CoSb6Se2 in P-62m
functional: LDA
remark: without LO-TO splitting
highest zone-center phonon: 185 cm⁻¹

AlLaSi in #109
functional: PET-OMat-S (machine-learned potential)
remark: without LO-TO splitting
highest zone-center phonon: 408 cm⁻¹
measured: highest zone-centre phonon 422 cm⁻¹ (body-centered tetragonal, LaPtGe-type, single crystal, 300 K, polarized Raman spectroscopy)

niobium disulfide in #194
functional: PBE+D3(BJ)
remark: without LO-TO splitting
highest zone-center phonon: 410 cm⁻¹
measured: NbS2 (3-layer polytype, R3m): highest zone-centre phonon 450 cm⁻¹ (Raman spectroscopy)

rocksalt strontium selenide
functional: r2SCAN
remark: without LO-TO splitting
highest zone-center phonon: 137 cm⁻¹
measured: zone-centre TO phonon 141 cm⁻¹